First-principles data

Task: estimate the HSE result for orthorhombic NaTaO3 in Pnma.
Answer: theoretical lowest direct bandgap 4.21 eV
When NaTaO3 (Pnma) is measured, the band gap is 4.0 eV (perovskite, approximate).

Q: What does HSE give for Mg5SeS4 in I4/mmm?
A: The theoretical lowest direct bandgap is 3.67 eV, the mass density is 3.01 g/cm^3 and the energy above the convex hull of competing phases is 14 meV atom⁻¹.

Q: What does HSE give for K3BrCl2 in P-3m1?
A: The theoretical lowest direct bandgap is 5.86 eV.

Q: What does HSE give for CuScS2 in P3m1?
A: The theoretical lowest direct bandgap is 2.68 eV.
As measured, it has a smallest direct gap of 2.3 eV (optical absorption).

Q: What does r2SCAN0 give for AlTa2O6 in Cmmm?
A: The theoretical lowest direct bandgap is 2.36 eV, the mass density is 8.47 g/cm^3 and the energy above the convex hull of competing phases is 38 meV atom⁻¹.

Q: What does B3LYP give for Zn2HfO4 in C2/m?
A: The theoretical lowest direct bandgap is 4.79 eV, the bandgap calculated with spin–orbit coupling (SOC) is 4.78 eV, the mass density is 6.70 g/cm^3 and the energy above the convex hull of competing phases is 56 meV atom⁻¹.

Q: What does HSE give for Cs2Ag2TiS4 in P4_2/mcm?
A: The theoretical lowest direct bandgap is 2.88 eV.

Q: What does HSE give for Cd2Sn2SbP3 in C2?
A: The theoretical lowest direct bandgap is 0.80 eV.

Task: estimate the HSE result for cubic K2MnF6.
Answer: theoretical lowest direct bandgap 5.80 eV

Task: estimate the HSE result for antifluorite Rb2O.
Answer: theoretical lowest direct bandgap 3.37 eV and bandgap calculated with spin–orbit coupling (SOC) 2.68 eV

Q: What does HSE give for BaSrDySbO6 in F-43m (remark: 4f levels left out)?
A: The theoretical lowest direct bandgap is 5.52 eV.

Task: estimate the HSE result for TbZnSbO in P4/nmm (remark: 4f levels left out).
Answer: theoretical lowest direct bandgap 1.15 eV

Task: estimate the HSE result for PbGe3Te4 in R3m.
Answer: theoretical lowest direct bandgap 1.02 eV

Task: estimate the HSE result for K3Ag(SCN)4 in P2_1/c.
Answer: theoretical lowest direct bandgap 4.83 eV

Task: estimate the HSEsol result for chalcopyrite AgAlSe2 in I-42d.
Answer: theoretical lowest direct bandgap 2.24 eV, bandgap calculated with spin–orbit coupling (SOC) 2.19 eV, mass density 5.07 g/cm^3 and energy above the convex hull of competing phases -64 meV atom⁻¹
Experiment gives it a band gap of 2.5 eV, a band gap of 2.55 eV (chalcopyrite) and a density of 5.07 g/cm³ (chalcopyrite, X-ray).

Q: What does HSE give for cubic BaZrO3 in Pm-3m?
A: The theoretical lowest direct bandgap is 4.98 eV and the bandgap calculated with spin–orbit coupling (SOC) is 4.68 eV.
In experiments on BaZrO3 (Pm-3m), the smallest direct gap is 5.3 eV (cubic perovskite, Gamma-Gamma) and the band gap is 4.8 eV (cubic perovskite, powder, UV-visible spectroscopy).

Task: estimate the HSE result for Ag2SiS3 in P2_1/c.
Answer: theoretical lowest direct bandgap 2.71 eV

Task: estimate the HSE result for Mg3ZnS4 in Pmn21.
Answer: theoretical lowest direct bandgap 4.29 eV

Q: What does HSE give for SrRuO4 in P2/c?
A: The theoretical lowest direct bandgap is 2.07 eV and the bandgap calculated with spin–orbit coupling (SOC) is 2.06 eV.

Task: estimate the r²SCAN result for AgAuO2 in P2_1/c.
Answer: theoretical lowest direct bandgap 1.07 eV

Q: What does HSE give for AgCuCdSnS4 in I-4?
A: The theoretical lowest direct bandgap is 1.19 eV, the bandgap calculated with spin–orbit coupling (SOC) is 1.17 eV, the mass density is 4.78 g/cm^3 and the energy above the convex hull of competing phases is 6 meV atom⁻¹.

Q: What does r2SCAN+U give for ZnNiO2 in R-3m?
A: The theoretical lowest direct bandgap is 2.33 eV.

Task: estimate the HSE result for OsGa3 in P4_2/mnm.
Answer: theoretical lowest direct bandgap 1.48 eV and bandgap calculated with spin–orbit coupling (SOC) 1.14 eV

Task: estimate the HSE06+D3 result for Al2GeTe in I-42d.
Answer: theoretical lowest direct bandgap 1.56 eV, bandgap calculated with spin–orbit coupling (SOC) 1.40 eV, mass density 4.10 g/cm^3 and energy above the convex hull of competing phases 25 meV atom⁻¹

Task: estimate the HSE06+D3 result for Sr2NCl in R-3m.
Answer: theoretical lowest direct bandgap 2.85 eV, mass density 4.25 g/cm^3 and energy above the convex hull of competing phases -113 meV atom⁻¹

Task: estimate the r2SCAN0 result for CaRh2O4 in Pnma.
Answer: theoretical lowest direct bandgap 3.97 eV and mass density 6.94 g/cm^3

Q: What does HSE give for Cu2ZnSiTe3S in Cm?
A: The theoretical lowest direct bandgap is 1.26 eV.

Q: What does HSE give for LaBS3 in Pna2_1?
A: The theoretical lowest direct bandgap is 3.50 eV and the bandgap calculated with spin–orbit coupling (SOC) is 3.46 eV.
Experiment gives it a band gap of 3.18 eV.

Q: What does HSE give for AgNiF6 in P-1?
A: The theoretical lowest direct bandgap is 2.17 eV and the bandgap calculated with spin–orbit coupling (SOC) is 2.14 eV.

Q: What does HSE give for InSe3 in P1?
A: The theoretical lowest direct bandgap is 1.39 eV.

Q: What does HSE give for Cr2Ta2O11 in R-3m?
A: The theoretical lowest direct bandgap is 3.15 eV and the bandgap calculated with spin–orbit coupling (SOC) is 3.08 eV.

Task: estimate the PBE0 result for B2 CaTe.
Answer: theoretical lowest direct bandgap 1.03 eV, bandgap calculated with spin–orbit coupling (SOC) 1.03 eV, mass density 4.63 g/cm^3 and energy above the convex hull of competing phases 344 meV atom⁻¹
When CaTe (B1, Fm-3m) is measured, the density is 4.33 g/cm³. When CaTe (Fm-3m) is measured, the optical gap is 4.1 eV.